Computed values

crystal; space group; case; method; remark; electron effective mass [electron masses]; experiment
zinc blende ZnO; -; 10 GPa; RPBE; -; 0.14; ZnO (hexagonal (C6v), P63mc) at ambient pressure: electron mass = 0.28 m_e (single crystal)
B₂PSb; P-4m2, tetragonal; -; PBEsol; -; 0.30; -
rhombohedral LaAlO₃; R-3c, rhombohedral; -; PBEsol; -; 0.79; -
ordered AlAs₀.₇₅P₀.₂₅; P-43m, cubic; -; PBEsol; -; 0.30; -
Al3P2N; Cmc21; -; PBEsol; -; 0.35; -
HfSn₃O₈; Immm, orthorhombic; -; r2SCAN+rVV10; -; 0.28; -
GaB₃P₄; P-43m, cubic; -; PBEsol; doubtful: the gap is so narrow that the bands may be inverted; 0.22; -
cubic BAs; -; [111] axis strained uniaxially by +3%; PBEsol; -; 0.31; -
SnSiO4; I-4; on the lattice of GeSiO4; r²SCAN; -; 0.53; -
SiSn; P-6m2; -; LDA; doubtful: the gap is so narrow that the bands may be inverted; 0.12; -
AlN; -; (0001) plane strained biaxially by -1%; RPBE+D3(BJ); -; 0.44; -
TiSiC2; P3m1; -; r²SCAN; doubtful; 0.30; -
LiBGeO₄; I-4, tetragonal; (001) plane strained biaxially by +1.6%; r2SCAN+rVV10; -; 0.58; -
Al₃P₂Sb; I-4m2, tetragonal; -; TASK; doubtful; 0.34; -
rock salt AgBr; -; -; GFN1-xTB (tight binding); -; 0.60; electron mass = 0.215 m_e
tetragonal rutile SnO₂; -; under biaxial strain of +2.25% in the (001) plane, other dimensions fixed; mBJ; -; 0.28; unstrained SnO2 (P42/mnm): electron mass = 0.3 m_e (density-of-states)
2H-Si; -; 2 GPa; WC; -; 0.26; Si (phase not stated) at ambient pressure: electron mass = 0.19 m_e (lowest value of the anisotropic mass)
NaLi₂As; Fm-3m, cubic; -; WC; -; 0.29; -
Zn2STe; P3m1; at 2 GPa; PBEsol; doubtful: the gap is so narrow that the bands may be inverted; 0.13; -
BaCu₂Se₂; I4/mmm, tetragonal; under biaxial strain of -1.5% in the (001) plane, other dimensions fixed; r²SCAN; -; 0.24; -
antifluorite Rb₂S; -; -; rSCAN; -; 0.35; -
AlAs; -; 1.5 GPa; PBEsol; -; 0.30; AlAs (zinc blende, F-43m) at ambient pressure: electron mass = 0.71 m_e (density-of-states)
hexagonal La2O2S; P-3m1; +2.4% biaxial strain in the (0001) plane, other dimensions held; PBEsol; -; 0.94; -
Ca₃NSb; Pm-3m, cubic; (111) plane strained biaxially by -3%; revPBE+D3(BJ); doubtful: the gap is so narrow that the bands may be inverted; 0.12; -